CsIr₄GaAl₂Ge in No. 129 was studied in r²SCAN+rVV10, where its magnetic moment equals 0.00 Bohr magnetons per atom.
Within r²SCAN+U, YCuO₃ in No. 115 is found to have a ΔE_f of -2.20 eV per atom.
Mg₂Zn₂CrN₄S in No. 5 was studied in r2SCAN, where its V/N equals 13.0 A^3/atom.
Rh₄GeSbAs₂ in No. 6 was studied in r²SCAN+rVV10, where its incompressibility equals 172 GPa.
Mg₂ZnAs₂ in No. 105 was studied in r²SCANh, where its computed smallest direct band-gap energy E_g,dir equals 1.49 eV, its ρ equals 3.88 g/cm³ and its E_hull (compound itself excluded from the hull) equals 42 meV atom⁻¹.
Within an estimate of Ce³⁺'s light (r²SCAN+U ΔSCF and a learned potential's force constants, scaled to measurement), monoclinic La₂SiO₅ is found to have an estimated E_em (Ce³⁺, 5d→4f) of 3.28 eV.
The (010) surface of PrPdGa2 in Cmcm was studied in r2SCAN, where its vacuum work function equals 3.15 eV.
Within HSE06, Be₂Ge₂AsP₃ in No. 5 is found to have a computed bandgap energy of 1.48 eV.
Within r²SCAN+rVV10, La₃ZnInS₇ in No. 173 is found to have a V/N of 23.8 A^3/atom.
Within r2SCAN, SrO3 in Aea2 is found to have an ε_∞ (r2SCAN) of 2.86.
Within r²SCAN+rVV10, Li₃Ag₂Al₃Se₆Br₂ in No. 217 is found to have a magnetic moment of 0.00 Bohr magnetons per atom.
CaLaGe₃ in No. 69 was studied in r2SCAN, where its ΔE_f equals -0.75 eV per atom.
KNa₂As in No. 59 was studied in HSEsol, where its computed smallest direct band-gap energy E_g,dir equals 0.63 eV, its computed electronic band gap E_g with SOC included equals 0.60 eV, its ρ equals 2.28 g/cm³ and its E_hull (compound itself excluded from the hull) equals 23 meV atom⁻¹.
Mg₅Cd₃InSe₉ in No. 1 was studied in HSEsol, where its V/N equals 27.0 A^3/atom.
Within r2SCAN, Pd₆AuHg in No. 12 is found to have an incompressibility of 167 GPa.
HoOs₂B₂ in No. 70 was studied in r2SCAN (remark: 4f moments left out), where its magnetic moment equals 0.00 Bohr magnetons per atom.
LiAlN in P-3m1 was studied in r2SCAN, where its incompressibility equals 110 GPa.
Within r2SCAN, the Yb₂Zr₄Nb₄C₉ (0001) surface in No. 166 is found to have a vacuum work function of 3.73 eV.
Within r2SCAN, the Hf₄Tl₂GaN₂ (0001) surface in No. 187 is found to have a vacuum work function of 4.35 eV.
Within r2SCAN, the MgPt₃ (0001) surface in No. 166 is found to have a surface energy of 1.41 J/m².
NaCl-type PrN was studied in r2SCAN, where its V/N equals 17.7 A^3/atom. Experimentally, it has a volume of 16.93 Å³/atom (diffraction).
Fe₄GaS₈ in No. 216 was studied in r²SCAN+rVV10, where its elastic shear modulus equals 45 GPa and its Young's modulus equals 111 GPa.
Within r2SCAN, the Ge₃Se₄ (40-1) surface in No. 12 is found to have a surface energy of 0.14 J/m².
Within r2SCAN, the rock-salt HfN (100) surface is found to have a vacuum work function of 2.11 eV. As measured, HfN (Fm-3m) has a work function of 3.7 eV.
Within r2SCAN, TaIr₇ in No. 225 is found to have a magnetic moment of 0.00 Bohr magnetons per atom.
CoNi3Pt2 in C2/m was studied in r2SCAN, where its magnetic moment equals 0.83 Bohr magnetons per atom.
HfS in No. 194 was studied in r2SCAN, where its V/N equals 17.4 A^3/atom.
Within PBEsol, CeZr₅C₄N₂ in No. 11 is found to have an elastic shear modulus of 152 GPa and a Young's modulus of 372 GPa.
Within r²SCAN+rVV10, Bi4In2S9 in P-3c1 is found to have a V/N of 25.5 A^3/atom.
Within r2SCAN, La₃Ga₃Mo₂O₁₂ in No. 1 is found to have a magnetic moment of 0.20 Bohr magnetons per atom.
The (010) surface of InBF4 in Pnma was studied in r²SCAN+rVV10, where its surface energy equals 0.19 J/m².
Within PBEsol, TbIrSi in No. 62 is found to have a V/N of 17.6 A^3/atom. In the lab, it shows a volume of 17.88 Å³/atom (diffraction).